DFT results

PBEsol predicts that RuCuNb₂ (P4/mmm, No. 123) has a density of states within about 0.2 eV of the Fermi level of 0.791 states/eV per atom, a mean Fermi velocity of 3.315 10⁵ m/s, a shear modulus (Hill average) of 53.78 GPa, a Young's modulus (Hill average) of 148.6 GPa, an elastic constant C11 of 269.7 GPa and an elastic constant C12 of 174.8 GPa.
PBEsol gives NiTe (R3m, No. 160) a density of states within about 0.2 eV of the Fermi level of 0.545 states/eV per atom.
PBEsol+SOC predicts that tetragonal Pt₂Si (biaxially strained by +1% in the (001) plane) has a density of states within about 0.2 eV of the Fermi level of 0.309 states/eV per atom and a mean Fermi velocity of 8.057 10⁵ m/s.
Experiment gives unstrained LaCo5 (P6/mmm) an ordered moment of 1.6 μB (for Co, 293 K, time-of-flight neutron powder diffraction). PBEsol gives CaCu5-type LaCo₅ (biaxially strained by +2% in the (0001) plane) a density of states within about 0.2 eV of the Fermi level of 1.611 states/eV per atom, a spin polarisation near the Fermi level of -81.23 %, a largest spin moment on one atom of 1.588 μB, an energy relative to the unstrained cell of 6.330 meV/atom and a mean in-plane stress, positive in tension of 3.090 GPa.
PBEsol predicts that Cu₂Al₃ (P3̄m1, No. 164) (biaxially strained by +1.6% in the (0001) plane) has a density of states within about 0.2 eV of the Fermi level of 0.276 states/eV per atom, an energy relative to the unstrained cell of 5.775 meV/atom and a mean in-plane stress, positive in tension of 3.755 GPa.
PBE gives TaWRu (P3m1, No. 156) a density of states within about 0.2 eV of the Fermi level of 0.978 states/eV per atom and a mean Fermi velocity of 4.367 10⁵ m/s.
rev-vdW-DF2 gives body-centered cubic Mg a density of states within about 0.2 eV of the Fermi level of 0.384 states/eV per atom.
r²SCAN predicts that Fe₄As (Pm3̄m, No. 221) has a density of states within about 0.2 eV of the Fermi level of 0.818 states/eV per atom, a spin polarisation near the Fermi level of -80.61 % and a largest spin moment on one atom of 3.386 μB.
PBE gives PdPtSn₈ (C222, No. 21) (uniaxially strained by -1.5% along [100]) a density of states within about 0.2 eV of the Fermi level of 0.405 states/eV per atom, an energy relative to the unstrained cell of 1.557 meV/atom and a uniaxial stress, positive in tension of -1.216 GPa.
LDA gives Si₃C₂Sn (P3m1, No. 156) (remark: doubtful: the k-mesh, or the interpolation on it, may be too coarse) a density of states within about 0.2 eV of the Fermi level of 0.330 states/eV per atom.
PBE gives Fe₂Co₇Ni (P3m1, No. 156) (biaxially strained by +4.5% in the (0001) plane) a density of states within about 0.2 eV of the Fermi level of 1.217 states/eV per atom, a spin polarisation near the Fermi level of -72.39 %, a largest spin moment on one atom of 2.585 μB, an energy relative to the unstrained cell of 48.07 meV/atom and a mean in-plane stress, positive in tension of 13.18 GPa.
r²SCAN gives MgSi2 (R-3m) (+1.6% uniaxial strain along [0001], other dimensions held) a density of states within about 0.2 eV of the Fermi level of 0.243 states/eV per atom and a mean Fermi velocity of 7.756 10⁵ m/s.
LAK gives CdZrO₃ (Pm3̄m, No. 221) a density of states within about 0.2 eV of the Fermi level of 0.193 states/eV per atom.
r²SCAN predicts that fcc Sn has a density of states within about 0.2 eV of the Fermi level of 0.506 states/eV per atom.
PBEsol predicts that CoPtNi2Si4 (Pm) (+2% uniaxial strain along [001]) has a density of states within about 0.2 eV of the Fermi level of 0.274 states/eV per atom, an energy relative to the unstrained cell of 2.901 meV/atom and a uniaxial stress, positive in tension of 3.598 GPa.
AM05 gives Al (6 GPa) a density of states within about 0.2 eV of the Fermi level of 0.359 states/eV per atom and a mean Fermi velocity of 14.71 10⁵ m/s.